DFT results

Calculations on Ag$_3$ZrY$_2$ in P$\bar{3}$m1, trigonal with PET-OMat-S (machine-learned potential) yield an elastic constant C44 of 15.34 GPa, a Poisson's ratio (Hill average) of 0.377, a longitudinal speed of sound in a polycrystal of 3.682 km/s, a transverse speed of sound in a polycrystal of 1.635 km/s and an elastic Debye temperature of 193.5 K.

Calculations on Au$_2$KRbSe$_2$ in P$\bar{3}$m1, trigonal with DFT-PBEsol yield an elastic constant C44 of 13.03 GPa, a Poisson's ratio (Hill average) of 0.334, a longitudinal speed of sound in a polycrystal of 2.880 km/s, a transverse speed of sound in a polycrystal of 1.438 km/s and an elastic Debye temperature of 158.7 K.

Calculations on HfZrSbN in P-6m2 with MACE-MPA-0 (machine-learned potential) yield an elastic constant C44 of 95.27 GPa, a Poisson's ratio (Hill average) of 0.328, a longitudinal speed of sound in a polycrystal of 5.173 km/s, a transverse speed of sound in a polycrystal of 2.619 km/s and an elastic Debye temperature of 339.0 K.

In the lab, SrCO3 (Pnma) shows a longitudinal speed of sound of 5.3 km/s (isotropic average from Brillouin elastic constants) and a transverse speed of sound of 2.8 km/s (isotropic average from Brillouin elastic constants). Calculations on strontium carbonate (SrCO$_3$) in R3m, rhombohedral with MACE-MPA-0 (machine-learned potential) yield an elastic constant C44 of 18.02 GPa, a Poisson's ratio (Hill average) of 0.286, a longitudinal speed of sound in a polycrystal of 4.923 km/s, a transverse speed of sound in a polycrystal of 2.694 km/s and an elastic Debye temperature of 374.0 K.